First-principles data

Crystal, Symmetry, Case, Method, Result, experimental value
Ba₂HfTe₄, I4/mmm, -, DFT (PBEsol), lattice parameter a 5.490 Å; c lattice constant 17.23 Å; ρ_calc 6.160 g/cc; average nearest-neighbor distance 2.957 Å; shortest Te–neighbor distance in the first coordination shell 2.745 Å; d_max from Te to its first coordination shell 2.882 Å, -
ordered Hf₀.₂₅Zr₀.₇₅O₂, Pmm2, biaxially strained by +0.8% in the (100) plane, r2SCAN meta-GGA, lattice parameter a 3.571 Å; unit-cell parameter b 7.241 Å; c lattice constant 5.254 Å; ρ_calc 7.091 g/cc; average nearest-neighbor distance 2.065 Å; shortest Hf–neighbor distance in the first coordination shell 2.050 Å, -
AgCuGa₂Se₄, I4̄, -, DFT (PBEsol), lattice parameter a 5.727 Å; c lattice constant 11.17 Å; ρ_calc 5.684 g/cc; average nearest-neighbor distance 2.431 Å, -
Mn₂Cu₃, C2/m, biaxially strained by +3% in the (001) plane, DFT (PBEsol), lattice parameter a 8.778 Å; unit-cell parameter b 2.687 Å; c lattice constant 6.292 Å; ρ_calc 8.182 g/cc; average nearest-neighbor distance 2.510 Å; shortest Cu–neighbor distance in the first coordination shell 2.494 Å, -
HfO₂, Pa3̄, under 3 GPa, DFT (PBEsol), lattice parameter a 5.107 Å; ρ_calc 10.49 g/cc; average nearest-neighbor distance 2.085 Å; mean bond length between the Hf site and its 6 nearest neighbours 2.085 Å, HfO2 (phase not stated) at ambient pressure: density 10.01 g/cm³
TiTa₃N₄, R3̄m, under 2 GPa, DFT (PBE), lattice parameter a 3.075 Å; c lattice constant 30.56 Å; ρ_calc 12.88 g/cc; average nearest-neighbor distance 2.177 Å; mean bond length between the Ti site and its 6 nearest neighbours 2.149 Å, -
Sn3S4Se2, Cm, -1.5% biaxial strain in the (001) plane, PBE+D3(BJ), lattice parameter a 19.05 Å; unit-cell parameter b 3.671 Å; c lattice constant 5.965 Å; ρ_calc 5.115 g/cc; average nearest-neighbor distance 2.600 Å; shortest Se–neighbor distance in the first coordination shell 2.674 Å, -
wurtzite ZnS, P6₃mc, under uniaxial strain of -1.5% in the [11̄00] direction, DFT (PBE), lattice parameter a 3.809 Å; c lattice constant 6.323 Å; ρ_calc 4.031 g/cc; average nearest-neighbor distance 2.347 Å; shortest Zn–neighbor distance in the first coordination shell 2.347 Å; d_max from Zn to its first coordination shell 2.360 Å, "unstrained ZnS (wurtzite 2H, P63mc): density 4.09 g/cm³ (X-ray density); unstrained ZnS (wurtzite, P63mc): a = 3.81, c = 6.26 Å"
LuHfNbAl, Pmm2, -, DFT (PBE), lattice parameter a 3.108 Å; unit-cell parameter b 4.976 Å; c lattice constant 5.424 Å; ρ_calc 9.370 g/cc; average nearest-neighbor distance 3.002 Å, -
LiGd₂RuO₆, P2₁/c, -, PBE+U, lattice parameter a 5.372 Å; unit-cell parameter b 5.773 Å; c lattice constant 9.291 Å; cell angle beta (conventional cell) 124.7 degrees, -
InGaAl₂N₄, I4̄, under 2.5 GPa, DFT (PBEsol), lattice parameter a 4.544 Å; c lattice constant 9.013 Å; ρ_calc 5.256 g/cc; average nearest-neighbor distance 1.925 Å; shortest In–neighbor distance in the first coordination shell 2.123 Å; d_max from In to its first coordination shell 2.123 Å, -
TaMo, Cmmm, biaxially strained by +1.5% in the (100) plane, DFT (PBE), lattice parameter a 3.198 Å; unit-cell parameter b 4.731 Å; c lattice constant 4.549 Å; ρ_calc 13.36 g/cc; average nearest-neighbor distance 2.780 Å; shortest Mo–neighbor distance in the first coordination shell 2.780 Å, -
BaMnWSnO₆, F4̄3m, -, DFT (PBEsol), lattice parameter a 8.056 Å; ρ_calc 7.507 g/cc; average nearest-neighbor distance 2.134 Å, -
Li3V3S5Se, Cm, +0.75% biaxial strain in the (001) plane, DFT (PBEsol), lattice parameter a 17.26 Å; unit-cell parameter b 3.322 Å; c lattice constant 6.241 Å; ρ_calc 3.832 g/cc; average nearest-neighbor distance 2.373 Å; shortest S–neighbor distance in the first coordination shell 2.233 Å, -
Hg2TeS, Ima2, -, DFT (PBEsol), lattice parameter a 7.290 Å; unit-cell parameter b 7.311 Å; c lattice constant 7.359 Å; ρ_calc 9.498 g/cc; average nearest-neighbor distance 2.703 Å, -
TiSTe, -, "isolated sheet, uniaxial ΔL/L0 = -1.5% along the in-plane direction orthogonal to a shortest lattice vector", DFT (PBEsol), lattice parameter a 3.420 Å; unit-cell parameter b 5.996 Å; average nearest-neighbor distance 2.512 Å; vertical distance between the top and bottom atoms 3.785 Å; shortest Ti–neighbor distance in the first coordination shell 2.396 Å; d_max from Ti to its first coordination shell 2.403 Å, -
δ2-MoN, -, -, DFT (PBEsol), lattice parameter a 2.895 Å; c lattice constant 5.441 Å; ρ_calc 9.246 g/cc; average nearest-neighbor distance 2.155 Å, "MoN (phase not stated): density 9180 kg/m³, or 9.18 g/cm³"
In₃GaTe₂Se₂, P3m1, biaxially strained by +2.4% in the (0001) plane, r2SCAN+D3(BJ), lattice parameter a 4.202 Å; c lattice constant 16.96 Å; ρ_calc 5.295 g/cc; average nearest-neighbor distance 2.704 Å; shortest Te–neighbor distance in the first coordination shell 2.813 Å; d_max from Te to its first coordination shell 2.817 Å, -
ZnBi, Pbca, biaxially strained by +4.5% in the (001) plane, DFT (PBEsol), lattice parameter a 6.666 Å; unit-cell parameter b 8.304 Å; c lattice constant 7.924 Å; ρ_calc 8.310 g/cc; average nearest-neighbor distance 2.711 Å; shortest Bi–neighbor distance in the first coordination shell 2.767 Å, -
LN-type ZnTiO₃, -, under uniaxial strain of +1% in the [11̄00] direction, DFT (PBE), lattice parameter a 5.173 Å; c lattice constant 13.91 Å; ρ_calc 5.019 g/cc; average nearest-neighbor distance 1.901 Å; shortest Ti–neighbor distance in the first coordination shell 1.863 Å; d_max from Ti to its first coordination shell 1.877 Å, "unstrained ZnTiO3 (R3c): a = 5.095, c = 13.718 Å (powder X-ray diffraction); unstrained ZnTiO3 (R-3): density 5.16 g/cm³"
FeZnPBr, Pm, biaxially strained by +0.8% in the (100) plane, DFT (PBE), lattice parameter a 6.889 Å; unit-cell parameter b 3.479 Å; c lattice constant 7.190 Å; ρ_calc 5.101 g/cc; average nearest-neighbor distance 2.449 Å; shortest P–neighbor distance in the first coordination shell 2.300 Å, -
Al₂B₄N₅As, P3m1, -, PBE+D3(BJ), lattice parameter a 2.591 Å; c lattice constant 21.95 Å; ρ_calc 3.150 g/cc; average nearest-neighbor distance 1.684 Å, -
2H-SnS₂, P3̄m1, biaxially strained by -3.6% in the (0001) plane, PBE+D3(BJ), lattice parameter a 3.535 Å; c lattice constant 5.967 Å; ρ_calc 4.701 g/cc; average nearest-neighbor distance 2.547 Å; shortest S–neighbor distance in the first coordination shell 2.547 Å; d_max from S to its first coordination shell 2.547 Å, "unstrained SnS2 (CdI2 type, P-3m1): a = 3.65, c = 5.89 Å; unstrained SnS2 (berndtite, P-3m1): density 4.5 g/cm³ (synthetic)"
HfZr₃Mo₂N₆, P3̄m1, biaxially strained by +1% in the (112̄0) plane, DFT (PBEsol), lattice parameter a 3.027 Å; c lattice constant 17.41 Å; ρ_calc 8.829 g/cc; average nearest-neighbor distance 2.239 Å; shortest Zr–neighbor distance in the first coordination shell 2.307 Å; d_max from Zr to its first coordination shell 2.328 Å, -